HSE06+D3 run on ordered In0.25Ga0.75Te0.5Se0.5 (space group Cm), under uniaxial strain of -2% in the [010] direction finished: volume = 28.9 Å³/atom
HSE06+BSE run on palmierite-type Ba3Nb2O8 (space group R-3m) finished: binding energy of the lowest direct exciton = 1.137 eV, energy of the lowest bright exciton = 5.215 eV, refractive index at 589 nm with excitons = 1.984
MACE-MPA-0 (machine-learned potential) run on YRh2GaGe (space group P4/nmm) finished: formation energy = -0.88 eV/atom
PBEsol+SOC run on ScMn2Al5 (space group I4/mmm), (001) biaxial strain, ε = +1.6% finished: net magnetic moment = 0.00 μB/atom
DFT (PBEsol) run on VCo4Ga3 (space group Cmcm) finished: density of states within about 0.4 eV of the Fermi level = 0.747 states/eV per atom, spin polarisation near the Fermi level = 29.15 %, largest spin moment on one atom = 0.547 μB
evGW0@r2SCAN run on mercuric chloride (space group Pnma), (100) biaxial strain, ε_∥ = +4.5%, ε_⊥ = 0 finished: calculated band gap = 6.17 eV; vs experiment: unstrained HgCl2 (Pnma): band gap 4.4 eV
EAM (force field) run on Fe2Co3Pd2 (space group C2/m) finished: volume = 12.5 Å³/atom
DFT (PBEsol) run on NiTi (space group P31m), +2% [0001] uniaxial strain, lateral dimensions fixed finished: largest spin moment on one atom = 0.000 μB, energy relative to the unstrained cell = 2.407 meV/atom, uniaxial stress, positive in tension = 3.686 GPa
DFT (PBEsol) run on Zr2Au4Ga3 (space group C2/m) (remark: doubtful: it relaxed to a cell whose proportions differ from the given one's by over 8%) finished: volume = 17.8 Å³/atom
DFT (r2SCAN) run on YScAu2Cd2 (space group P4/mmm) finished: lattice constant a = 3.683 Å, lattice constant c = 9.271 Å, density = 9.936 g/cm³, mean distance to the nearest neighbour = 3.003 Å, shortest distance from Au to its first shell of neighbours = 2.986 Å, longest distance from Au to its first shell of neighbours = 3.683 Å
DFT (r2SCAN) run on Pt2CuAl4 (space group I4/mmm), on the lattice of Co2CuAl4 finished: Poisson's ratio (Hill average) = 0.331, longitudinal speed of sound in a polycrystal = 5.788 km/s, transverse speed of sound in a polycrystal = 2.908 km/s, elastic Debye temperature = 410.2 K
DFT (PBEsol) run on Fe6TlSn (space group P4/mmm), spin polarization neglected finished: density = 11.03 g/cm³, mean distance to the nearest neighbour = 2.584 Å
hybrid DFT (HSE06) run on MgPb3Se2Te2 (space group R3m) finished: formation energy = -0.66 eV/atom
DFT (LDA) run on MgPbSnTe3 (space group P3m1), under uniaxial strain of -3% in the [0001] direction finished: volume = 28.9 Å³/atom
DD-r2SCANH run on barium orthostannate (space group Fddd) finished: calculated smallest direct gap = 5.455 eV, median energy of the optical transitions = 11.76 eV
rev-vdW-DF2 run on rock salt tantalum carbide, (111) biaxial strain, ε = -2.4% finished: volume = 10.7 Å³/atom; vs experiment: unstrained TaC (Fm-3m): volume 11.04 Å³/atom (diffraction)
hybrid DFT (HSE06) run on Zr6FeCu5 (space group Immm), at the lattice parameters of Zr6FeCd5 finished: net magnetic moment = 0.27 μB/atom
MS0 run on BaAg2AlSe4 (space group I-42m) finished: density of states within about 0.2 eV of the Fermi level = 0.353 states/eV per atom
PET-MAD-S 1.6+D3(BJ) (machine-learned potential) run on brookite (titanium dioxide), under uniaxial strain of -0.75% in the [100] direction finished: volume = 10.6 Å³/atom; vs experiment: unstrained TiO2 (Pbca): volume 10.72 Å³/atom (diffraction)
DFT (PBEsol) run on LiZnGe (space group P63/mmc) finished: calculated band gap = 0.00 eV
PET-MAD-S 1.6 (machine-learned potential) run on BePb5S4Te2 (space group P3m1) finished: formation energy = -0.45 eV/atom
hybrid DFT (HSE06) run on ordered In0.5Al0.25Ga0.25Se (space group P1), (010) biaxial strain, ε = +1.6% finished: calculated smallest direct gap = 1.387 eV
optB88-vdW run on LaCu6As2 (space group P4/mmm) (remark: doubtful: it includes the strain energy of another functional's geometry) finished: formation energy = -0.29 eV/atom
MACE-MPA-0 (machine-learned potential) run on ordered Mg0.4Cd0.4Zn0.2S (space group Cm) finished: bulk modulus = 56 GPa
HSE06+D3 run on InGaS2 (space group P3m1), on the lattice of InGaSe2 finished: elastic constant C33 = 6.18 GPa, elastic constant C44 = 3.55 GPa, Poisson's ratio (Hill average) = 0.127
r2SCAN+SOC run on Ti2Sn (space group P63/mmc), (10-10) biaxial strain, ε = +2.4% finished: calculated band gap = 0.00 eV
DFT (r2SCAN) run on NiCu2Sn4 (space group R-3m), -4.5% biaxial strain in the (0001) plane finished: lattice constant a = 4.018 Å, lattice constant c = 27.99 Å, density = 8.408 g/cm³, mean distance to the nearest neighbour = 2.574 Å, shortest distance from Ni to its first shell of neighbours = 2.540 Å, longest distance from Ni to its first shell of neighbours = 2.591 Å
DFT (PBEsol) run on ordered CaSrSi0.5Ge0.5 (space group P-4m2) finished: elastic constant C33 = 74.65 GPa, elastic constant C44 = 14.68 GPa, Poisson's ratio (Hill average) = 0.256, longitudinal speed of sound in a polycrystal = 4.494 km/s, transverse speed of sound in a polycrystal = 2.576 km/s, elastic Debye temperature = 265.6 K
HSE12 run on PtIn2SnO6 (space group R3) finished: volume = 12.6 Å³/atom
DFT (r2SCAN) run on ordered NaTa0.75Nb0.25O3 (space group Im-3m) (remark: doubtful) finished: hole mass (harmonic mean over directions) = 1.588 m_e
DFT (r2SCAN) run on CuIrNiAl (space group Pmmm) finished: density of states within about 0.2 eV of the Fermi level = 0.425 states/eV per atom, mean Fermi velocity = 3.887 10⁵ m/s, shear modulus (Hill average) = 87.97 GPa, Young's modulus (Hill average) = 233.0 GPa, Poisson's ratio (Hill average) = 0.324, longitudinal speed of sound in a polycrystal = 5.428 km/s
B3PW91 run on CaLa2PbO6 (space group R-3) finished: onset of strong absorption (10 per μm) = 5.112 eV, reflectance at 589 nm = 11.40 %, refractive index at 589 nm = 2.020, extinction coefficient at 589 nm = 0.000, refractive index at 193 nm = 2.223, extinction coefficient at 193 nm = 0.302